When Ta3W2Pt5 (P4/mmm) is calculated with LDA, the volume is 15 A^3/atom.
When KLiSnN2 (P-4m2) (-1% biaxial strain parallel to (100)) is calculated with GW (G0W0 from PBEsol), the calculated minimum vertical band gap is 1.450 eV.
We ran SevenNet-l3i5 (machine-learned potential) on ordered Hf0.25Zr0.25Ti0.5O2 (Pm) (+0.8% biaxial strain parallel to (001)) and found that its volume is 19 A^3/atom.
When CaZn5 (P6/mmm) is calculated with PBEsol, the formation energy is -0.2 eV/atom. In experiments on CaZn5 (P6/mmm), the formation enthalpy is -33 kcal/mol (hexagonal, 298 K).
We ran PBEsol on Y2NiSiS6 (P4/mmm) and found that its volume is 18 A^3/atom.
When Co3NiSi8 (Pm-3m) is calculated with PBE, the a is 5.370 Å, the theoretical density is 4.936 g/cm^3, the mean distance to the closest neighbouring atom is 2.321 Å, the distance from cobalt to the closest atom in its first coordination shell is 2.319 Å and the longest Co–X distance (X = first-shell neighbor) is 2.319 Å.
We ran PBE on InBSb2 (R3m) (P = 2 GPa) (remark: doubtful) and found that its density of states within about 0.2 eV of the Fermi energy is 0.429 states/eV per atom.
We ran RPBE on ordered RbCaCl2.5Br0.5 (Cmmm) (at the lattice parameters of Cs2Ca2Cl5Br) and found that its electron effective mass is 0.43 mₑ.
When ordered Hf0.25Zr0.75Se2 (I-42m) is calculated with optB86b-vdW (remark: doubtful: it includes the strain energy of another functional's geometry), the formation energy is -1.1 eV/atom.
When Cs2CdPbBr6 (P4/mmm) (-1.5% biaxial strain parallel to (100)) is calculated with PET-MAD-S 1.6 (machine-learned potential), the volume is 37 A^3/atom.
We ran MACE-MPA-0 (machine-learned potential) on InAgZr2O6 (I-42m) and found that its formation energy is -2.4 eV/atom.
We ran PBE on Li3Co2SbO6 (C2/m) and found that its formation energy is -1.4 eV/atom.
We ran PBEsol on Nd2V2O7 (Fd-3m) (-3% biaxial strain parallel to (001)) and found that its degree of spin polarisation around E_F is 98.67 %, its largest local spin magnetic moment μ_spin is 2.850 Bohr magnetons and its mean biaxial stress (tension positive) is -10.38 GPa.
We ran PBE on fcc Cu and found that its stiffness matrix element C44 is 87.32 GPa. As measured, it has a C44 of 75 GPa (cubic, single crystal, 298 K).
We ran PBE on PtCo3GeSi3 (Pm) and found that its density of states at the Fermi level is 0.324 states/eV per atom.
We ran PET-MAD-S 1.6 (machine-learned potential) on MgLa2TiO6 (P21/c) (-1.5% biaxial strain in the (001) plane) and found that its energy difference ΔE with respect to the unstrained lattice is 4.955 meV/atom and its mean biaxial stress (tension positive) is -4.323 GPa.
We ran WC on L10 NiFe (P4/mmm) (-1.5% uniaxial deformation along [001]) and found that its total magnetic moment per atom is 1.6 μB per atom. Measurements on unstrained Fe0.5Ni0.5 (alloy, Fm-3m) find a saturation moment per atom of 1.65 μB (magnetisation).
We ran PBEsol on YSc2InN4 (R-3m) (-1.2% uniaxial strain along [0001]) and found that its average lateral strain is 0.256 %.
When ordered Ge0.2Si0.8C (R3m) is calculated with rev-vdW-DF2 (remark: doubtful: it includes the strain energy of another functional's geometry), the formation energy is -0.1 eV/atom.
We ran PBEsol on Mn3Ge (Pm-3n) and found that its volume is 11 A^3/atom.
We ran PBE on In2GaNSb2 (Imm2) and found that its volume is 25 A^3/atom.
When Hf2SSe2Te (P3m1) (P3m1 order with 30% unlike pairs) is calculated with PBE+D3(BJ), the theoretical density is 7.587 g/cm^3, the mean distance to the closest neighbouring atom is 2.655 Å, the a is 3.718 Å and the unit-cell parameter c is 24.67 Å.
We ran r²SCAN on LaLuTaNbO8 (P2) (ε_biax = +2% in the (010) plane, all other strains zero) and found that its mean distance to the closest neighbouring atom is 2.002 Å, its distance from niobium to the closest atom in its first coordination shell is 1.869 Å and its longest Nb–X distance (X = first-shell neighbor) is 1.980 Å.
We ran PBE+SOC on ordered Zr0.5Ti0.5TaSi2 (Pmm2) (remark: doubtful: the k-mesh, or the interpolation on it, may be too coarse) and found that its density of states within about 0.2 eV of the Fermi energy is 0.479 states/eV per atom.